formula  symmetry  system  measured  theory  computed band gap [eV]
ZnInAlS4  R3m, #160  (11-20) face, d_slab = 9.9 Å  -  HSE  2.3
Nb2Mo2Se3S3  Pm, #6  -  -  rVV10  0.0
InAl2NP2  P3m1, #156  -  -  DFT-LDA  0.0
perovskite barium zirconium sulfide  -  (001) face, d_slab = 3.5 Å  bulk BaZrS3 (distorted perovskite, Pnma): band gap 1.85 eV (ceramic, optical measurement)  GGA-PBE  0.7